GFN1-xTB (tight binding) predicts that ordered Ga0.5Al0.5P0.75As0.25 (Amm2, no. 38) (-1.2% uniaxial strain parallel to [010]) has a volume per atom of 22 Å³ per atom.
MACE-MPA-0 (machine-learned potential) gives Ca2HfO6Sn (P4/mmm, no. 123) a lowest optical-branch frequency at the BZ center (negative for an imaginary mode) of -148.7 cm-1.
PBEsol predicts that Al4CoNi2Rh (Fmm2, no. 42) has an electronic DOS in a window of about ±0.4 eV centered on the Fermi energy of 0.520 states/eV per atom, a spin polarisation of the electronic states near the Fermi level of -0.22 %, a largest atomic spin magnetic moment of 0.412 μ_B and an energy relative to the Pmmm ordering of 6.193 meV per atom.
PET-MAD-S 1.6 (machine-learned potential) gives ClK4P (P-6m2, no. 187) a lowest optical-branch frequency at the BZ center (negative for an imaginary mode) of 49.83 cm-1.
r2SCAN+rVV10 predicts that ordered Sn0.125Ge0.875Se (Cm, no. 8) (biaxial ε∥ = +1.6%, (001) plane) has a calculated minimum vertical band gap of 1.308 eV.
LDA gives LaZn (Pm-3m) an enthalpy of formation of -0.3 eV/atom. Experiment gives LaZn (Pm-3m) a formation enthalpy of -60 kJ/mol (give or take 0.053, at 298 K, by solution calorimetry in tin).
PET-MAD-S 1.6 (machine-learned potential) gives Al3B5Si (Amm2, no. 38) a volume per atom of 10 Å³ per atom.
PBEsol predicts that Al5As5GaP (Cm, no. 8) (remark: doubtful) has a me* of 0.32 m₀.
PBE gives a freestanding sheet of BrS3 a calculated VBM–CBM gap of 0.2 eV.
PBE gives K3NbS9Ta2 (P4/mmm, no. 123) a calculated VBM–CBM gap of 0.0 eV.
LDA gives IrPt3Si4 (Pm, no. 6) (ε_biax = +2.4% in the (010) plane, all other strains zero) an electronic DOS in a window of about ±0.2 eV centered on the Fermi energy of 0.264 states/eV per atom.
HSE06@PBE predicts that a freestanding sheet of ordered Al0.625Ga0.375Te0.5Se0.5 (remark: doubtful) has a CBM depth below vacuum of 3.5 eV.
r2SCAN gives ordered Hf0.25Ti0.75Si (Pmmm, no. 47) (under an applied pressure of 2.5 GPa) a distance from hafnium to the furthest atom in its first coordination sphere of 2.908 angstrom and a relative volume change of -1.890 %.
PBEsol predicts that O3PdSr2 (Immm, no. 71) (+1% uniaxial strain parallel to [001]) has a volume per atom of 15 Å³ per atom. As measured, unstrained O3PdSr2 (Immm) has a volume of 15.05 Å³/atom (diffraction).
r2SCAN+rVV10 predicts that Ge2PdPt3Si2 (Pm, no. 6) (ε_biax = +1.5% in the (010) plane, all other strains zero) has an electronic DOS in a window of about ±0.2 eV centered on the Fermi energy of 0.263 states/eV per atom.
PET-OMAD-S (machine-learned potential) predicts that ordered Mg0.5Cd0.5S0.5Te0.5 (P3m1, no. 156) (biaxial ε∥ = +2%, (0001) plane) has a volume per atom of 29 Å³ per atom.
PBE predicts that CuPb3Zr5 (P6_3/mcm, no. 193) has an a-axis lattice constant of 8.784 angstrom, a c of 5.956 angstrom, a density ρ of 9.524 g/cc, a mean distance to the closest neighbouring atom of 2.866 angstrom, a shortest Cu–neighbor distance in the first coordination shell of 2.712 angstrom and a distance from copper to the furthest atom in its first coordination sphere of 2.978 angstrom.
PBE+D3(BJ) gives 1T-niobium diselenide (P-3m1, no. 164) (biaxial ε∥ = -1.5%, (0001) plane) an a-axis lattice constant of 3.373 angstrom, a c of 6.151 angstrom, a density ρ of 6.874 g/cc, a mean distance to the closest neighbouring atom of 2.588 angstrom, a shortest Se–neighbor distance in the first coordination shell of 2.588 angstrom and a distance from selenium to the furthest atom in its first coordination sphere of 2.588 angstrom. Experiment gives unstrained NbSe2 (1T, P-3m1) a = 3.53, c = 6.29 Å. Experiment gives unstrained NbSe2 (P63/mmc) a density of 6.3 g/cm³.
PBEsol gives Al4CoNiPt2 (I4mm, no. 107) a volume per atom of 13 Å³ per atom.
SevenNet-l3i5 (machine-learned potential) predicts that CdPbSSe (P4/mmm, no. 123) has a K0 of 57 GPa.
PBE predicts that CuNbO3 (R-3, no. 148) has an E − E(R-3c) of 8.00 meV per atom.
PBE+D3(BJ) predicts that NbSe2SnTe2 (P-6m2, no. 187) (under an applied pressure of 3 GPa) has an electronic DOS in a window of about ±0.2 eV centered on the Fermi energy of 0.506 states/eV per atom.
PBE gives ErCoSi3 (Cmmm) an a-axis lattice constant of 3.908 angstrom, a b lattice parameter of 21.01 angstrom and a c of 3.934 angstrom.
PBEsol gives VZr (Pm-3m) (-1.2% uniaxial strain along [001]) a volume per atom of 18 Å³ per atom.